DFT (r2SCAN) gives BeMgS4Zn2 (P3m1) (remark: without LO-TO splitting) a top zone-centre optical mode of 588 cm^-1.
hybrid DFT (HSE06) predicts that AlTaO4 (F-43m) has a formation energy from the elements of -3.02 eV/atom.
DFT (r2SCAN) predicts that Al3Co2Rh (P4/mmm) has a wavenumber of the lowest-lying optical phonon at the Brillouin zone centre (negative if imaginary) of 145.9 cm^-1.
DFT (r2SCAN) predicts that HgRb2Te (Fm-3m) has a wavenumber of the lowest-lying optical phonon at the Brillouin zone centre (negative if imaginary) of 36.15 cm^-1.
r²SCAN+rVV10 gives Au5AgGa (P4/mmm) (remark: doubtful) a DOS within ~0.2 eV of EF of 0.325 states/eV per atom.
vdW-DF-C09 predicts that ordered Zr0.5Ti0.5S2Br2 (C2) has an average volume per atom of 24.1 Å³ per atom.
DFT-PBEsol predicts that YV2Al4 (I4/mmm) (on the lattice of YNb2Al4) has a basal-plane ρe-ph at 300 K of 40.54 μΩ cm, a phonon-induced electrical resistivity in the c direction at 300 K of 43.20 μΩ cm, an electron-phonon coupling strength λ of 0.345 and a 300 K electron mean free path of 4.925 nm.
N12-SX gives cubic AsGa (+6.75% shear strain between [001] and [110]) a calculated minimum direct band gap of 1.049 eV, an E(ε) − E(0) of 20.14 meV per atom and a shear stress τ of 4.174 GPa. Measurements on unstrained AsGa (sphalerite, F-43m) find a band gap of 1.42 eV (298 K).
DFT-PBEsol gives TaAl (P63/mmc) a basal-plane ρλ of 8.597 10⁻¹⁶ Ω m² and a ρ0 × λ (∥ c) of 23.65 10⁻¹⁶ Ω m².
DFT-PBEsol predicts that Al5C3N (P6_3mc) (+1% uniaxial strain along [11-20]) has an average volume per atom of 11.4 Å³ per atom. Experimentally, unstrained Al5C3N (P63mc) has a volume of 11.22 Å³/atom (diffraction).
MACE-MPA-0 (machine-learned potential) gives AgCuO2 (Pmna) a relative energy E_rel (reference: Pmmm structure) of 31.92 meV per atom.
r²SCAN+D3(BJ) gives SbSI (P3m1) a calculated electronic band gap of 1.72 eV. As measured, SbSI (phase not stated) has a band gap of 1.8 eV (indirect, microrods).